First-principles data

AlGa$_2$InO$_6$ (R3, No. 146), Ti replacing In, 1-in-4 replacement | DFT-PBEsol (remark: doubtful: the moment doesn't fit the electron count, so bands are partly filled on this k-mesh) | calculated widest band gap in the vicinity of the Fermi level 2.905 eV | calculated energy gap between occupied and unoccupied states 0.000 eV
ZnMg$_3$S$_2$Te$_2$ (Cmm2, No. 35), Cl replacing S, 1-in-8 replacement | PBE+D3(BJ) | calculated widest band gap in the vicinity of the Fermi level 1.522 eV | calculated energy gap between occupied and unoccupied states 0.000 eV
Mo$_2$SSe$_3$ (P3m1, No. 156), neutral Se-on-S antisite defect, 24-atom simulation cell | GFN1-xTB (tight binding) (remark: doubtful: it relaxed to a cell whose proportions differ from the given one's by over 8%) | calculated widest band gap in the vicinity of the Fermi level 0.907 eV | calculated energy gap between occupied and unoccupied states 0.907 eV
SnSSe (I4$_1$md, No. 109) | AM05 | calculated widest band gap in the vicinity of the Fermi level 0.545 eV | calculated energy gap between occupied and unoccupied states 0.545 eV; vs observed: SnSSe (alloy, P-3m1): band gap = 1.59 eV (nanostructure, diffuse reflectance)
SnSi7C8 (Cm), N substituting for C (site 5 of 8), 12.5% N | DFT-r2SCAN | calculated widest band gap in the vicinity of the Fermi level 1.510 eV | calculated energy gap between occupied and unoccupied states 0.000 eV
Ga$_3$InN$_4$ (P3m1, No. 156), neutral N monovacancy (site 1 of 4), 32-atom simulation cell | HSE03 | calculated widest band gap in the vicinity of the Fermi level 1.875 eV | calculated energy gap between occupied and unoccupied states 0.000 eV | M$_{tot}$ per cell 1 μ_B | largest local spin magnetic moment μ$_{spin}$ 0.103 μ_B; vs observed: Ga3InN4 (alloy, P63mc): band gap = 2.55 eV (film, 105 nm, 295 K, optical transmission)
TiSiC$_2$ (P6$_3$mc, No. 186), Zr replacing Ti, 1-in-8 replacement | vdW-DF-cx | calculated widest band gap in the vicinity of the Fermi level 1.053 eV | calculated energy gap between occupied and unoccupied states 1.053 eV
Al$_2$GaInO$_6$ (R3, No. 146), neutral Ga-on-In antisite defect, 40-atom simulation cell | DFT-PBE | calculated widest band gap in the vicinity of the Fermi level 3.205 eV | calculated energy gap between occupied and unoccupied states 3.205 eV
AlGa$_4$PAs$_4$ (Cm, No. 8), neutral P-on-As antisite defect (site 4 of 4), 30-atom simulation cell | HSE06@PBE | calculated widest band gap in the vicinity of the Fermi level 1.673 eV | calculated energy gap between occupied and unoccupied states 1.673 eV
Ge$_7$Si$_3$ (Cm, No. 8) | DFT (LDA) | calculated widest band gap in the vicinity of the Fermi level 0.522 eV | calculated energy gap between occupied and unoccupied states 0.522 eV
ZnMg$_5$S$_6$ (Cmmm, No. 65) | DFT (LDA) | calculated widest band gap in the vicinity of the Fermi level 1.329 eV | calculated energy gap between occupied and unoccupied states 1.329 eV
Ag$_2$K$_2$SiGeO$_6$ (C2, No. 5), Hg replacing Ag (site 2 of 2), 1-in-6 replacement | DFT-r2SCAN | calculated widest band gap in the vicinity of the Fermi level 1.323 eV | calculated energy gap between occupied and unoccupied states 0.000 eV
MoW$_3$Se$_8$ (P$\bar{6}$m2, No. 187) | SCAN | calculated widest band gap in the vicinity of the Fermi level 1.050 eV | calculated energy gap between occupied and unoccupied states 1.050 eV
SiSn (P3m1, No. 156), neutral Si-on-Sn antisite defect, 36-atom simulation cell | DFT-HSE06 | calculated widest band gap in the vicinity of the Fermi level 0.747 eV | calculated energy gap between occupied and unoccupied states 0.747 eV
SnBaS$_2$ (P2$_1$/c, No. 14), La replacing Ba, 1-in-8 replacement | DFT-PBE | calculated widest band gap in the vicinity of the Fermi level 1.450 eV | calculated energy gap between occupied and unoccupied states 0.000 eV; vs observed: undoped SnBaS2 (monoclinic, P21/c): band gap = 2.4 eV
rock-salt RbBr (Fm-3m), neutral Rb vacancy, 32-atom cell | DFT-PBE | calculated widest band gap in the vicinity of the Fermi level 4.266 eV | calculated energy gap between occupied and unoccupied states 0.000 eV; vs observed: undoped RbBr (rocksalt, Fm-3m): band gap = 7.4 eV
2H-tungsten disulfide, Ta replacing W, 1-in-8 replacement | revPBE | calculated widest band gap in the vicinity of the Fermi level 0.623 eV | calculated energy gap between occupied and unoccupied states 0.000 eV; vs observed: undoped WS2 (P63/mmc): band gap = 1.4 eV (indirect, bulk)
PbLi$_2$GeS$_4$ (I$\bar{4}$2m, No. 121) | DFT-PBEsol | calculated widest band gap in the vicinity of the Fermi level 2.133 eV | calculated energy gap between occupied and unoccupied states 2.133 eV; vs observed: band gap = 2.41 eV (tetragonal)
GaIn$_3$Se$_3$S, Pb replacing In (next to 1 In, 1 S and 2 Se) in a sheet, dopant: Pb, 8.33% | DFT-PBEsol | calculated widest band gap in the vicinity of the Fermi level 1.087 eV | calculated energy gap between occupied and unoccupied states 0.000 eV
ZnMg$_3$O$_4$ (Pmm2, No. 25), N replacing O (site 4 of 4), 1-in-16 replacement | DFT-HSE06 | calculated widest band gap in the vicinity of the Fermi level 3.111 eV | calculated energy gap between occupied and unoccupied states 0.000 eV
paratellurite (tellurium dioxide), neutral O monovacancy, 24-atom simulation cell | r2SCAN+D4 | calculated widest band gap in the vicinity of the Fermi level 1.668 eV | calculated energy gap between occupied and unoccupied states 1.668 eV; vs observed: TeO2 (P41212): optical gap = 3.69 eV (from a Tauc plot for an indirect gap, at room temperature, by diffuse reflectance, on a powder)
Li$_6$F$_5$Cl (P2/m, No. 10), S replacing F (site 2 of 3), 1-in-10 replacement | revPBE | calculated widest band gap in the vicinity of the Fermi level 3.430 eV | calculated energy gap between occupied and unoccupied states 0.000 eV
GaInO$_3$ (R32, No. 155), neutral In monovacancy, 40-atom simulation cell | HSE06@PBE | calculated widest band gap in the vicinity of the Fermi level 1.151 eV | calculated energy gap between occupied and unoccupied states 0.540 eV | M$_{tot}$ per cell 3 μ_B | largest local spin magnetic moment μ$_{spin}$ 0.309 μ_B; vs observed: undoped GaInO3 (β-Ga2O3 type, C2/m): band gap = 3.3 eV (approximate)
YLaP$_2$O$_8$ (I$\bar{4}$m2, No. 119) | DFT-PBE | calculated widest band gap in the vicinity of the Fermi level 5.505 eV | calculated energy gap between occupied and unoccupied states 5.505 eV